Simulation summary

| formula | space group | case | measured | theory | remark | result |
|---|---|---|---|---|---|---|
| orthorhombic MnNb₂S₄ | Pnnm | - | - | HSE06+D3 | - | maximum local magnetic moment 4.23 μ_B; μ_0M_s 0.00 T; energy gain of the FM state over the most stable alternative spin configuration -69 meV per magnetic atom |
| trigonal Na₃NiFe₅F₁₈ | P321 | - | - | r2SCAN+U | - | theoretical band gap Eg 0.92 eV |
| monoclinic CsReF₅ | C2/m | - | - | r2SCAN | - | ΔHf -2.56 eV atom⁻¹ |
| orthorhombic La₂SiN₃H | Immm | - | - | r2SCAN | - | average volume per atom 12.6 Å³/atom |
| rhombohedral Li₂Th₂CAs₂ | R3̄m | - | - | r2SCAN | - | ΔHf -0.88 eV atom⁻¹ |
| rhombohedral Ba₂TiPoO₆ | R3 | - | - | r2SCAN+rVV10 | - | average volume per atom 14.7 Å³/atom |
| K3Fe2Cl9 | C2 | - | - | r2SCAN+U+rVV10 | - | ρ 2.64 g/cc; ΔE vs. competing phases -4 meV/atom |
| monoclinic HgAu₂O₂ | C2/c | - | - | r2SCAN+rVV10 | - | ρ 12.01 g/cc; cohesive energy of the solid 2.90 eV atom⁻¹; N(EF) 0.157 per eV per atom |
| monoclinic AgAuS | C2/m | - | - | HSE06 | - | theoretical band gap Eg 1.40 eV |
| tetragonal Cs₂CaCoO₄ | I4̄ | - | - | r2SCAN+U | the magnetic order is undecided | net spin moment 0.00 μB per atom |
| cinnabar-type HgTe | - | - | HgTe (coloradoite, F-43m): density 8.09 g/cm³ (given as specific gravity of mineral) | rev-vdW-DF2 | - | ρ 8.71 g/cc |
| orthorhombic DyPtSi | Pnma | - | - | r2SCAN | 4f moments left out | net spin moment 0.00 μB per atom |
| CaCu2O3 | Pmmn | - | - | a test of r2SCAN's magnetic order (no splitting calculated) | - | average altermagnetic spin splitting (HSE06) 0.000 eV |
| hexagonal Li₂NbSe₂Br | P6₃/mmc | - | - | HSE06+D3 | - | average volume per atom 17.1 Å³/atom |
| TlLuTe2 | R3m | - | - | r2SCAN+rVV10 | - | average volume per atom 33.4 Å³/atom |
| orthorhombic LaV₂B₆ | Immm | - | - | PBE | - | average volume per atom 10.1 Å³/atom |
| rhombohedral MnPtF₆ | R3̄ | - | volume 13.30 Å³/atom (diffraction) | HSE06 | - | average volume per atom 14.3 Å³/atom |
| tetragonal BaRu₂Ge₂ | I4/mmm | ISPIN = 1 | - | r2SCAN | - | shear modulus 50 GPa; Young's modulus E 119 GPa |
| RbCuCdS2 | I-4m2 | - | - | r2SCAN | - | net spin moment 0.00 μB per atom |
| orthorhombic CaCo₄O₅ | Pna2₁ | - | - | r2SCAN+U | - | average volume per atom 12.8 Å³/atom |
| monoclinic KRu(PO₄)₂ | C2/m | - | - | r2SCAN | - | compression modulus 41 GPa |
| orthorhombic Ba₃AsI₃ | Pmmm | - | - | r2SCAN | - | ρ 4.40 g/cc; ΔE vs. competing phases 23 meV/atom; cohesive energy of the solid 3.70 eV atom⁻¹ |
| AlCrVO7 | P1 | - | - | r2SCAN | - | theoretical direct gap Eg^dir 2.21 eV |
| trigonal RbAlAsH | P3m1 | - | - | r2SCAN | - | ρ 3.40 g/cc; ΔE vs. competing phases -38 meV/atom; cohesive energy of the solid 2.97 eV atom⁻¹ |
| orthorhombic PrAcN₂ | Pna2₁ | temperature: 1200 | - | PET-OMat corrected by r2SCAN | - | mean CLTE, 300 K to 1200 K (MD, DFT-corrected potential) -0.4 ppm/°C; unsigned secant linear expansion coefficient α from 300 K to 1200 K 0.4 ppm/°C |
| NaCd4As3 | P-3m1 | - | NaCd4As3 (R-3m): volume 24.12 Å³/atom (200 K, diffraction) | r2SCAN | - | average volume per atom 24.9 Å³/atom |
| scheelite SrWO4 | I41/a | - | - | r2SCAN+U | - | theoretical direct gap Eg^dir 5.03 eV |
| hexagonal Th₂Re₃Mn | P6₃/mmc | - | - | r2SCAN | - | average volume per atom 19.7 Å³/atom |
| hexagonal RbZrS₂ | P6₃/mmc | - | - | r2SCAN | - | theoretical band gap Eg 0.00 eV |
| HoAu6 | R-3 | - | - | vdW-DF3-opt2 | 4f moments left out | net spin moment 0.00 μB per atom |
| rhombohedral Li₉U₂S₈ | R3̄m | - | - | r2SCAN | the magnetic order is undecided | net spin moment 0.27 μB per atom |
| rhombohedral TlMgVO₄ | R3 | - | - | an optimally tuned hybrid (PBE-based, with a spin-orbit correction) | - | theoretical lowest direct band gap minus fundamental band gap from the optimally tuned hybrid 0.40 eV |